r2SCAN gives Li2CaOsO6 [P2_1/c, No. 14] an energy above hull of 44 meV/atom, a cohesive energy of 4.88 eV/atom, a density of 5.12 g/cm³ and a formation energy with spin-orbit coupling of -1.841 eV/atom.
r²SCAN+rVV10 predicts that FrRuCl6 [R-3m, No. 166] has a field gradient Vzz (Fr) of 8.28 ×10²¹ V/m², a field gradient's asymmetry (Fr) of 0.03, a field gradient Vzz (Ru) of -0.32 ×10²¹ V/m², a field gradient's asymmetry (Ru) of 0.30, a quadrupole coupling size (Ru) of 3.52 MHz and a highest NQR line (Ru) of 1.04 MHz.
HSE06 gives Mg2NiBr6 [C2/m, No. 12] a sizes of the largest moments within atomic spheres (Ni) of 1.65 μB.
r²SCAN+rVV10 shifted to the HSE06 gap gives Rb3Ho2SbTe6 [C2/m] (remark: 4f levels left out) a computed onset above band gap of 0.14 eV, an onset of direct absorption at 10 per μm of 2.60 eV, a direct absorption at 589 nm of 0.00 per μm and an efficiency of an ideal solar cell 0.5 μm thick by direct absorption of 10.0 %.
r2SCAN predicts that Er2Si2O7 [P21/c] has an electron mass (at 13° from [10−1]) of 0.49 m_e, an electron mass (along b) of 0.50 m_e and an electron mass (at 4° from [101]) of 0.51 m_e.
r2SCAN gives BaInGa2 [Pnma, No. 62] an electrons per atom (filled shells, Ba 5p) of 5.9, a band centre from the Fermi level (filled shells, Ba 5p) of -13.69 eV, an electrons per atom (filled shells, In 5s) of 1.1, a band centre from the Fermi level (filled shells, In 5s) of -5.52 eV, an electrons per atom (filled shells, In 5p) of 2.1 and a band centre from the Fermi level (filled shells, In 5p) of -2.91 eV.
r2SCAN predicts that Ca6PdIn5 [Immm, No. 71] has a mean interband ε2 from 800 to 2500 nm of 19.
r²SCAN+rVV10 predicts that Tl(HF)2(AsF6)F2 [P2_1/c, No. 14] has an elastic constant (C11) of 35.8 GPa, an elastic constant (C12) of 25.3 GPa, an elastic constant (C13) of 19.6 GPa, an elastic constant (C22) of 24.8 GPa, an elastic constant (C23) of 21.0 GPa and an elastic constant (C33) of 57.1 GPa.
r2SCAN predicts that wurtzite-stannite Cu2MnSiS4 has a hole mass (along a) of 0.88 m_e, a hole mass (along c) of 2.7 m_e and a hole mass (along b) of 3.4 m_e.
r2SCAN predicts that CsPu(AsO4)2 [P-3, No. 147] has a volume of 18.8 Å³ per atom.
HSE06 predicts that FrK2PtO2 [Pnnm, No. 58] has a computed band gap of 1.62 eV.
r2SCAN gives TaNbFe [I4mm] a net moment of 0.27 μB per atom.
r²SCAN+U gives La3TiO6 [Cmc2_1, No. 36] a mean spins with what they induce (Ti) of 1 μB.
r²SCAN+rVV10 gives Cs3HoTm2Se6 [C2/m, No. 12] a distance to the next valence band of 0.00 eV.
r2SCAN predicts that LaCoAl [P21/c] has an electrons per atom (filled shells, La 5d) of 2.4, a band centre from the Fermi level (filled shells, La 5d) of -2.18 eV, an electrons per atom (filled shells, La 4f) of 0.3, a band centre from the Fermi level (filled shells, La 4f) of -1.31 eV, an electrons per atom (filled shells, Co 3d) of 8.0 and a band centre from the Fermi level (filled shells, Co 3d) of -1.62 eV.
r²SCAN+U predicts that Cu3Cr4(PO4)6 [P-1, No. 2] has a volume of 10.7 Å³ per atom. Experimentally, it has a volume of 10.67 Å³/atom (diffraction).